According to MACE-MPA-0 (machine-learned potential), Ti4VCN4 in Immm has a volume of 9.4 Å³ per atom. At the PBE level, Pd6GeSi2 in P-6 (+3% biaxial strain in (0001), no Poisson relaxation) shows a mean distance to the nearest neighbour of 2.520 Å, a shortest distance from Pd to its first shell of neighbours of 2.487 Å and a longest distance from Pd to its first shell of neighbours of 3.024 Å. According to LDA, KHF2 in I4/mcm (+2.4% biaxial strain in the (110) plane) has a volume of 12.5 Å³ per atom. In the lab, unstrained KHF2 (I4/mcm) shows a volume of 13.68 Å³/atom (diffraction). At the PBEsol level, HfZr2TiO8 in C222 shows a lattice constant a of 5.558 Å, a lattice constant b of 10.39 Å, a lattice constant c of 5.565 Å, a density of 5.546 g/cm³, a mean distance to the nearest neighbour of 2.004 Å and a shortest distance from Zr to its first shell of neighbours of 2.032 Å. At the PBEsol level, Ti3VO8 in C222 (-1% uniaxial strain along [100]) shows a largest spin moment on one atom of 0.841 μB, an energy relative to the unstrained cell of 0.580 meV/atom and a uniaxial stress, positive in tension of -1.619 GPa. At the LDA+U level, Ca3MnO4 in C2/m shows a volume of 12.4 Å³ per atom. At the PET-MAD-S 1.6 (machine-learned potential) level, In3GaP4 in P-43m (under uniaxial strain of -3% in the [111] direction) shows an energy relative to the unstrained cell of 8.126 meV/atom and a uniaxial stress, positive in tension of -3.522 GPa. According to PBE, In3BN4 in Cmc21 (remark: without LO-TO splitting) has a highest zone-center phonon frequency of 706 cm⁻¹. At the PBEsol level, CaH12O6Br2 in P321 (under uniaxial strain of -0.5% in the [0001] direction) shows a static dielectric constant of 7.9. According to PBE0, wurtzite aluminum antimonide has a calculated smallest direct gap of 2.253 eV. Measurements on AlSb (zincblende, F-43m) find a smallest direct gap of 2.3 eV (0 K, at zone centre). At the PET-OMAD-S (machine-learned potential) level, Ba2PSbS6 in Fm-3m shows a shear modulus (Hill average) of 37.52 GPa, a Young's modulus (Hill average) of 94.83 GPa, an elastic constant C11 of 134.9 GPa, an elastic constant C12 of 32.80 GPa and an elastic constant C44 of 30.48 GPa. At the PBEsol level, PbB2GeO6 in R-3 (-1.5% (0001) biaxial strain) shows a calculated band gap of 3.76 eV. According to PBEsol, AlN (aluminum nitride) in P-6m2 has an energy relative to the wurtzite structure of 768.1 meV/atom. According to MS2, LiCuIn2Se4 in I-4 (-1.5% biaxial strain in (001), no Poisson relaxation) has a calculated smallest direct gap of 0.808 eV. Experiment gives unstrained LiCuIn2Se4 (alloy, I-42d) a band gap of 1.5 eV. According to PBE0, InSc2N3 in Immm (on the lattice of YSc2N3) has a calculated smallest direct gap of 3.541 eV. At the LDA level, Re2MoO9 in P4/mmm shows a volume of 13.2 Å³ per atom. According to PBE+D3(BJ), trigonal selenium (-1.6% (10-10) biaxial strain) has a lattice constant c of 5.051 Å, a density of 5.474 g/cm³, a shortest distance from Se to its first shell of neighbours of 2.435 Å, a longest distance from Se to its first shell of neighbours of 2.443 Å and a strain normal to the (10-10) plane of 2.226 %. As measured, unstrained Se (hexagonal (hP3), P3121) has a = 4.366, c = 4.959 Å. As measured, unstrained Se (metallic, P3121) has a density of 4.79 g/cm³ (298 K). According to PBEsol, MgS2 in C2/m has a bulk modulus of 62 GPa. According to PW91, ScNbVMo in Pm (remark: doubtful: it includes the strain energy of another functional's geometry) has a formation energy of 0.14 eV per atom. According to rev-vdW-DF2, Mo2SeTe3 in P3m1 has a volume of 24.0 Å³ per atom. According to AM05, BaLaAg10 in Pmmm has a calculated band gap of 0.00 eV. At the revTPSS level, cubic diamond (carbon) shows a calculated band gap of 4.03 eV. In experiments on it, the band gap is 5.5 eV (diamond). At the rev-vdW-DF2 level, B2NSb in P-6m2 shows a volume of 15.6 Å³ per atom. At the r²SCAN+D3(BJ) level, AlPO4 (aluminum orthophosphate) in P21 (+3% (010) biaxial strain) shows a calculated smallest direct gap of 6.008 eV. According to PBE, Sc3PbC in Pm-3m (+1.5% biaxial strain in (001), no Poisson relaxation) has a mean distance to the nearest neighbour of 2.488 Å, a shortest distance from Sc to its first shell of neighbours of 2.280 Å and a longest distance from Sc to its first shell of neighbours of 2.314 Å. At the SCAN level, Y2Re4SiGeC2 in Amm2 (remark: doubtful: it includes the strain energy of another functional's geometry) shows a formation energy of -0.46 eV per atom. At the r²SCAN+SOC level, TiZrN2 in P-6m2 (remark: doubtful) shows a mean Fermi velocity of 4.171 10⁵ m/s. At the MEAM (force field) level, B2 TiCo in Pm-3m shows a volume of 12.5 Å³ per atom. At the PBE+D3(BJ) level, TiCl4 (titanic chloride) in P2/c shows a volume of 24.8 Å³ per atom. Experiment gives TiCl4 (P21/c) a volume of 29.62 Å³/atom (150 K, diffraction). According to PW91, Ta2WSi6 in C222 has a density of states within about 0.2 eV of the Fermi level of 0.273 states/eV per atom. At the PBE level, Fe2PtPd in P4/mmm (FM spin arrangement) shows a net magnetic moment of 1.66 μB per atom. According to r2SCAN, rock salt rubidium bromide has a melting point of 865.4 K. When it is measured, the melting point is 682 °C, or 955 K (cubic).